AlB₃N₂P₂ [Pmm2, No. 25] was studied in PBEsol+D3(BJ), where its volume equals 12 Å3/atom.
BaCaTi₂O₆ [Pm, No. 6] was studied in PET-OMat-S (machine-learned potential), where its volume equals 13 Å3/atom.
Within PET-OMat-S (machine-learned potential), Pt2CuIn [P4/mmm] (-2% uniaxial strain along [100]) is found to have a volume of 16 Å3/atom.
Within SCAN, TiSi [P4/nmm] is found to have a volume of 15 Å3/atom.
CuAu-ordered InGaSb₂ (biaxial ε_∥ = -1.5%, (110) plane) was studied in PBE+D3, where its volume equals 32 Å3/atom.
TiTa₃O₈ [P4/mmm, No. 123] was studied in MACE-MPA-0 (machine-learned potential), where its volume equals 10 Å3/atom.
Mo₂Rh [Fm-3m, No. 225] was studied in DFT-PBEsol, where its volume equals 17 Å3/atom.
Within DFT-PBEsol, Ti3Co3Ge2Si [P-6] (at 4 GPa) is found to have a volume of 13 Å3/atom.
Within DFT-PBEsol, ReTcB4 [C2/m] (+1.5% biaxial strain in the (001) plane) is found to have a volume of 9 Å3/atom.
Within PET-OMat-S (machine-learned potential), Mg₃FeB₈ [Cmmm, No. 65] (biaxial ε_∥ = +1.5%, (001) plane) is found to have a volume of 9 Å3/atom.
Within PET-OMAD-S (machine-learned potential), GST124 (GeSb₂Te₄) [I-4m2, No. 119] is found to have a volume of 31 Å3/atom.
InBiS₂ [P-6m2, No. 187] (at 3 GPa) was studied in DFT-PBE, where its volume equals 28 Å3/atom.
Within DFT-PBEsol, HfZrTi₂O₈ [C222, No. 21] (ε_[001] = +2.4%, uniaxial) is found to have a volume of 13 Å3/atom.
potassium trisulfide (K₂S₃) [Cmc2₁, No. 36] (biaxial ε_∥ = -3%, (001) plane) was studied in DFT-PBEsol, where its volume equals 25 Å3/atom. Experiment gives unstrained K2S3 (Cmc21) a volume of 27.08 Å³/atom (diffraction).
Within DFT-PBE, ZrTi2Cd2Sn2 [Fmmm] is found to have a volume of 21 Å3/atom.
Y₂TaAsO₈ [Cm, No. 8] (biaxial ε_∥ = -2%, (100) plane) was studied in PET-OMAD-S (machine-learned potential), where its volume equals 12 Å3/atom.